crystal  symmetry  case  method  remark  result  expt.
ordered ZnSe0.8Te0.2  No. 119  (100) biaxial strain, ε = -1%  GGA-PBEsol  -  energy difference ΔE with respect to the unstrained lattice 1.691 meV per atom; direction-averaged in-plane stress σ_ip (positive for tension) -1.163 GPa  -
MgCd5Zn4Sn2  I4/mmm  -  HISS  doubtful: the cell and its end members may not have kept one structure  enthalpy of mixing ΔH_mix from the P4/mmm end members Mg3Zn2Sn and Cd3Zn2Sn -2.638 meV per atom  -
CuSeO3  P-1  -  r²SCAN+D3(BJ)  not the ground state  lowest optical phonon frequency at Γ (imaginary shown as negative) 89.60 cm-1  -
Cu3PSe4  P-43m  -0.5% biaxial strain in the (001) plane  HSE  doubtful  calculated minimum direct band gap 0.690 eV  unstrained Cu3PSe4 (Pmn21): band gap 1.35 eV (optical band gap)
F2FrK  No. 166  -  GGA-PBEsol  -  c33 41.99 GPa; c44 16.24 GPa; Hill-averaged Poisson ratio 0.289; polycrystalline longitudinal sound velocity 2.905 km s⁻¹; transverse elastic wave velocity in the polycrystal 1.582 km s⁻¹; Debye temperature (elastic) 184.1 K  -
PSeTi  No. 71  -  HSE  without LO-TO splitting  maximum zone-center phonon frequency (no LO-TO splitting) 427 cm-1  -
As2B5N3  No. 38  -  GGA-PBEsol  -  bulk modulus B 139 GPa  -
HfNb2Mo  P4/mmm  +1.5% shear strain between [001] and [100]  r²SCAN  -  lowest optical phonon frequency at Γ (imaginary shown as negative) 102.2 cm-1  -
ordered Ge0.375Si0.625  No. 160  +1.6% axial strain along [0001] at fixed cross-section  HSE  without LO-TO splitting  maximum zone-center phonon frequency (no LO-TO splitting) 497 cm-1  -
ordered Mg0.75Zn0.25O  No. 215  -  LDA  -  formation enthalpy -2.60 eV/atom  -
Cu3N  Pm-3m  +1.5% uniaxial strain along [111]  r²SCAN+rVV10  -  cell volume per atom 13.5 A^3/atom  unstrained Cu3N (Pm-3m): volume 13.87 Å³/atom (diffraction)
AlInSe6Zn3  No. 146  -  GGA-PBEsol  -  Hill shear modulus 22.73 GPa; Young's modulus (Voigt–Reuss–Hill average) 58.02 GPa; c11 72.33 GPa; c12 30.77 GPa; c13 22.03 GPa; c33 95.43 GPa  -
Ag2CdO4Pb  No. 121  -  BEEF-vdW  -  cell volume per atom 18.2 A^3/atom  -
Mo3S7SnTe  No. 156  uniaxial strain ∥ [1-100]: +0.5%  r²SCAN+D3(BJ)  -  lattice parameter a 3.328 Å; c-axis length 24.95 Å; D_calc 5.279 g/cc; average nearest-neighbor distance ⟨d_NN⟩ 2.477 Å; shortest bond length from Te to its first coordination sphere 2.703 Å; longest Te–X distance (X = first-shell neighbor) 2.707 Å  -
Co2CuNi3  No. 164  using the Ti3Co2Cu cell parameters  r²SCAN+rVV10  -  net magnetic moment μ 1.04 μB/atom  -
Pt2S2Te4Zr  No. 156  at 1 GPa  rVV10  -  lowest optical phonon frequency at Γ (imaginary shown as negative) 27.54 cm-1  -
Ta2Hf2MoP5  P-6m2  -  PET-OMat-S (machine-learned potential)  -  Hill shear modulus 100.5 GPa; Young's modulus (Voigt–Reuss–Hill average) 251.7 GPa; c11 242.2 GPa; c12 100.2 GPa; c13 126.9 GPa; c33 377.0 GPa  -
HfMgPtZn  No. 216  at 15 GPa  HSE  -  electronic density of states near the Fermi level (within about 0.2 eV) 0.318 states/eV per atom; mean magnitude of the group velocity on the Fermi surface 4.801 10⁵ m/s  -
Sc3Ir2Zn  P4/mmm  -  r²SCAN  -  lattice parameter a 3.204 Å; c-axis length 10.03 Å; D_calc 9.427 g/cc; average nearest-neighbor distance ⟨d_NN⟩ 2.792 Å  -
full-Heusler Co2FeGa  -  +1.5% axial strain along [111] at fixed cross-section  GGA-PBEsol  -  electronic density of states near the Fermi level (within about 0.2 eV) 0.290 states/eV per atom; mean magnitude of the group velocity on the Fermi surface 5.874 10⁵ m/s; spin polarization near E_F 52.23 %; maximum site-projected spin moment 2.776 μ_B; energy difference ΔE with respect to the unstrained lattice 3.107 meV per atom; uniaxial stress (tension positive) 5.762 GPa  -
F6InLa  No. 225  (001) biaxial strain, ε = +2%  HSE06+BSE  doubtful  binding energy of the first direct exciton 2.493 eV; first bright exciton energy E_X 5.840 eV; refractive index at λ = 589 nm from the Bethe–Salpeter equation 1.472  -
indium monobromide  No. 225  -  AFQMC  -  bulk modulus B 16 GPa  -
MoSiY  No. 129  -  SevenNet-l3i5 (machine-learned potential)  -  c44 49.54 GPa; Hill-averaged Poisson ratio 0.306; polycrystalline longitudinal sound velocity 4.792 km s⁻¹; transverse elastic wave velocity in the polycrystal 2.535 km s⁻¹; Debye temperature (elastic) 310.4 K  -
FeHfNiSi2  No. 119  uniaxial strain ∥ [001]: -2.4%  HSE  without LO-TO splitting  maximum zone-center phonon frequency (no LO-TO splitting) 567 cm-1  -
ordered Mg0.2Cd0.8Se  No. 160  (0001) biaxial strain, ε = -1.2%  LDA  -  cell volume per atom 26.9 A^3/atom  -
AlF6KRb2  No. 164  -  r²SCAN  -  lowest optical phonon frequency at Γ (imaginary shown as negative) 40.64 cm-1  -
γ''-NbNi3  No. 139  -  r²SCAN+rVV10  -  cell volume per atom 11.9 A^3/atom  volume 12.14 Å³/atom (diffraction)
CdPdRhSc  No. 216  -  HSE  -  formation enthalpy -0.86 eV/atom  -
AgHgMg2Zn2  No. 12  (001) biaxial strain, ε = +2.25%  HISS  -  calculated bandgap energy 0.00 eV  -
Ag3Tl2BiO6  C2/m  -  GGA-PBEsol  doubtful: the cell and its end members may not have kept one structure  enthalpy of mixing ΔH_mix from the R-3m end members AgTlO2 and AgBiO2 -26.60 meV per atom  -
ordered InP0.5As0.25Sb0.25  No. 82  -  AM05  -  formation enthalpy -0.16 eV/atom  -
Ga4NPSb2  No. 38  -  HSE  -  lowest optical phonon frequency at Γ (imaginary shown as negative) 31.63 cm-1  -